## chalcopyrite CdGeP2
MACE-MPA-0 (machine-learned potential) results
volume: 23.2 A^3/atom
experiment: volume 22.15 Å³/atom (diffraction)

## Cd2Sn2S2TeSe (Pmm2, orthorhombic)
PBE results
volume: 25.8 A^3/atom

## niobium ruthenium oxide NbRuO4 (Cmmm, orthorhombic), -0.5% isotropic strain within the (010) plane
PET-MAD-S 1.6 (machine-learned potential) results
volume: 11.0 A^3/atom

## beta-LiAl (Fd-3m)
WC results
volume: 15.8 A^3/atom

## HfAg3 intermetallic (Pm-3m, cubic)
PET-OMat-S (machine-learned potential) results
volume: 19.0 A^3/atom

## titanium niobium vanadium nitride Ti2Nb3VN6 (P3m1, trigonal)
PBEsol results
volume: 9.8 A^3/atom

## Zn2PbGeO6 (R3)
SevenNet-l3i5 (machine-learned potential) results
volume: 11.5 A^3/atom

## TlSbSe2 (R-3m, rhombohedral)
rev-vdW-DF2 results
volume: 29.2 A^3/atom
experiment: TlSbSe2 (Cmmm): volume 28.21 Å³/atom (diffraction)

## Ag3AsO3 (R3c, rhombohedral)
PBEsol results
volume: 13.8 A^3/atom

## RbMnSO4 (P21/c, monoclinic)
PBE+U results
volume: 18.4 A^3/atom

## CdHgAsBr (R3m), -3.6% uniaxial strain along [0001]
r2SCAN results
volume: 31.1 A^3/atom

## CoAg2Cu intermetallic (P2/m, monoclinic), +1.6% isotropic strain within the (010) plane
PBEsol results
volume: 14.2 A^3/atom

## ordered Ge0.5Si2.5N4 (Pm, monoclinic), -1.5% isotropic strain within the (001) plane
MACE-MPA-0 (machine-learned potential) results
volume: 10.7 A^3/atom

## ordered AlSe0.5S0.5 (Pmn21, orthorhombic), uniaxial [100] strain of +1.6%
PBEsol results
volume: 24.4 A^3/atom

## rock-salt BaSe
PBE+D3(BJ) results
volume: 36.5 A^3/atom
experiment: volume 35.94 Å³/atom (diffraction)

## tantalum phosphide Ta5P6 (P63/mcm, hexagonal)
SevenNet-0 (machine-learned potential) results
volume: 16.8 A^3/atom

## platinum vanadium silicide Pt2VSi (P21/m, monoclinic)
PBEsol results
volume: 14.4 A^3/atom

## Ga4BiAs2Sb (Pmm2, orthorhombic)
r2SCAN results
volume: 26.4 A^3/atom

## barium calcium tin oxide BaCaSn2O6 (P4/mmm, tetragonal)
PBE results
volume: 14.0 A^3/atom

## Pb3C2Ge (P3m1, trigonal)
LDA results
volume: 21.4 A^3/atom

## WMo3Te8 (Imm2)
rev-vdW-DF2 results
volume: 25.4 A^3/atom

## Li5Ni2Fe5O12 (C2)
PBE+U results
volume: 9.2 A^3/atom

## HfTa2 intermetallic (Fd-3m, cubic)
PET-MAD-S 1.6 (machine-learned potential) results
volume: 20.3 A^3/atom

## CoNiCu2 intermetallic (P4mm, tetragonal)
LDA results
volume: 10.5 A^3/atom